cubic TiS2 (Fd-3m) by GGA-PBEsol → volume 18.5 Å3/atom [measured: TiS2 (C2/m): volume 39.12 Å³/atom (diffraction)]
HfNbN₂ (Pmma, orthorhombic) by MS-B86bl → volume 11.1 Å3/atom
Pd₆TeSe₃ (R3, rhombohedral) by TM → volume 19.0 Å3/atom
Mg₅S₄Se (R3m, rhombohedral) by SevenNet-l3i5 (machine-learned potential) → volume 23.9 Å3/atom
GaAl₇N₄Sb₄ (R3m, rhombohedral) by r²SCAN → volume 17.8 Å3/atom
LuRuIn₅ (P4/mmm, tetragonal) by GGA-PBEsol → volume 21.9 Å3/atom
GaSbO₄ (gallium antimonate) (P2₁/c, monoclinic) by r2SCAN+D3(BJ) → volume 10.7 Å3/atom
Hf₂TiSeS₅ (P1, triclinic) by HSE06+D3(BJ) → volume 20.4 Å3/atom
KNa2ZnH5 (Immm), -1.5% biaxial strain in the (001) plane by WC → volume 12.6 Å3/atom
ScAl₅N₆ (P31m, trigonal) by GGA-PBEsol → volume 11.0 Å3/atom
Zn₂SnGeAs₄ (I4̄, tetragonal) by LDA → volume 23.2 Å3/atom
Ag₂InSnSb₂ (R3m, rhombohedral) by PET-OMat-S (machine-learned potential) → volume 26.4 Å3/atom
IrAgCu₂ (P4/mmm, tetragonal) by LDA → volume 13.0 Å3/atom
Ag₂Al (Fm3̄m, cubic) by LDA → volume 17.8 Å3/atom
Hf₂TiSiC₄ (P3m1, trigonal) by GGA-PBEsol → volume 13.6 Å3/atom
Cd₃Be₂S₄Se (R3m, rhombohedral) by r²SCAN → volume 21.4 Å3/atom
Fe2CoPtNi2 (P4mm), -0.8% biaxial strain in the (110) plane by HISS (remark: doubtful: it relaxed to a cell whose proportions differ from the given one's by over 8%) → volume 13.1 Å3/atom
Ag₂HgGeSSe₃ (Cm, monoclinic) by AM05 → volume 25.3 Å3/atom
Ca2SnSe2S (Imm2), +1.5% biaxial strain in the (001) plane by MACE-MPA-0 (machine-learned potential) → volume 26.9 Å3/atom
Ag₂ScInS₄ (I4̄, tetragonal) by vdW-DF-C09 → volume 24.0 Å3/atom
Y₆Zn₃AlGa₂ (Immm, orthorhombic) by r²SCAN → volume 22.8 Å3/atom
S (sulfur) (Cmme, orthorhombic), at 1.5 GPa by LDA → volume 20.2 Å3/atom [measured: S (Fddd) at ambient pressure: volume 25.76 Å³/atom (298 K, diffraction)]
BiTeS₂ (C2, monoclinic) by HSE06+D3(BJ) → volume 28.3 Å3/atom
MnP-type nickel germanide by r²SCAN → volume 13.3 Å3/atom [measured: volume 13.40 Å³/atom (diffraction)]
La₂YInN (P4/mmm, tetragonal) by r²SCAN → volume 25.6 Å3/atom
Al (aluminum) by GGA-PBEsol → volume 16.2 Å3/atom [measured: volume 16.60 Å³/atom (diffraction)]
Sr₂PdPtSn₆ (Amm2, orthorhombic) by optB88-vdW → volume 27.8 Å3/atom
GaAlN₂ (Pmmn, orthorhombic), at 4 GPa by PET-MAD-S 1.6 (machine-learned potential) → volume 8.7 Å3/atom
C₅Ge₃Si₂ (R3m, rhombohedral) by HSE06 → volume 11.3 Å3/atom
Mg₄SnZnO₆ (P3̄m1, trigonal) by vdW-DF3-opt2 → volume 10.5 Å3/atom
Al₃B₂P₃As₂ (R3m, rhombohedral) by MACE-MPA-0 (machine-learned potential) → volume 18.1 Å3/atom
Ga4NAs3 (Pmm2) by GGA-PBEsol → volume 19.3 Å3/atom